Calculated properties

Calculations on TbVO4 [I41/amd] with rVV10 yield a mean atomic volume of 13.8 Å^3/atom. Measurements on it find a volume of 13.58 Å³/atom (diffraction).
Calculations on gamma-Ag2WO4 [Fd-3m] with HSEsol yield a formation enthalpy of -1.25 eV per atom. Experimentally, Ag2WO4 (phase not stated) has a formation enthalpy of -221.2 kcal/mol (298 K).
Calculations on Na₂Ga₂GeS₆ [Fdd2, #43] with r2SCAN+D4 yield a mean atomic volume of 23.2 Å^3/atom. Experiment gives it a volume of 23.31 Å³/atom (293 K, diffraction).
With r2SCAN+D3, we obtain for yttrium orthoaluminate perovskite an a-axis length of 5.305 Å, a cell parameter along the b axis of 7.356 Å and a c lattice constant of 5.166 Å. Experiment gives it a = 5.32 Å (powder XRD, on the paper's own axes).
With HSEsol, we obtain for Ga₄SnS₇ [Pc, #7] a formation enthalpy of -0.76 eV per atom.
With AM05, we obtain for RbCoF3 [Pm-3m] (remark: in its own antiferromagnetic order) a magnetic moment per atom of 0.00 μ_B/atom.
With OFR2, we obtain for rock-salt ytterbium monotelluride (remark: the same as its TO mode, since it is a metal in this method) a longitudinal-optical (LO) phonon frequency at the Brillouin zone center of 125 cm⁻¹. When it is measured, the zone-centre LO phonon is 145 cm⁻¹ (IR).
With vdW-DF3-opt2, we obtain for perovskite YTiO₃ a formation enthalpy of -3.47 eV per atom.
Calculations on LuCo₃ [R3̄m, #166] with HSE06+D3 yield a formation enthalpy of -0.13 eV per atom.
Calculations on Bi2MoO6 [P21/c] with HSE06 yield a mean atomic volume of 15.5 Å^3/atom. Experiment gives Bi2MoO6 (Pca21) a volume of 13.59 Å³/atom (diffraction).
Calculations on dolomite CaMg(CO3)2 [R-3] with r2SCAN+D4 yield an a-axis length of 4.809 Å and a c lattice constant of 15.912 Å. Experimentally, CaMg(CO3)2 (R-3) has a = 4.807, c = 16.002 Å (dolomite, 297 K).
Calculations on rock-salt TiN [Fm-3m] with LAK yield an a-axis length of 4.263 Å. Measurements on it find a = 4.25 Å (B1).
With r2SCAN+rVV10, we obtain for BiTeI [P3m1] (remark: the highest of several in any direction) a longitudinal-optical (LO) phonon frequency at the Brillouin zone center of 156 cm⁻¹.
With HSE06, we obtain for pyrite-type manganese diselenide (on the r2SCAN structure) a calculated energy gap of 1.61 eV.
With r2SCAN, corrected for spin-orbit coupling, we obtain for ThO2 [Fm-3m] a calculated direct gap Eg^dir of 4.98 eV. As measured, it has a band gap of 5.4 eV (fluorite (cubic), single crystal, spectroscopic ellipsometry).
Calculations on calcium magnesium orthosilicate olivine with HSEsol yield an a-axis length of 11.027 Å, a cell parameter along the b axis of 6.315 Å and a c lattice constant of 4.785 Å. When it is measured, a = 11.11, b = 6.389, c = 4.828 Å (diffraction, on the paper's own axes).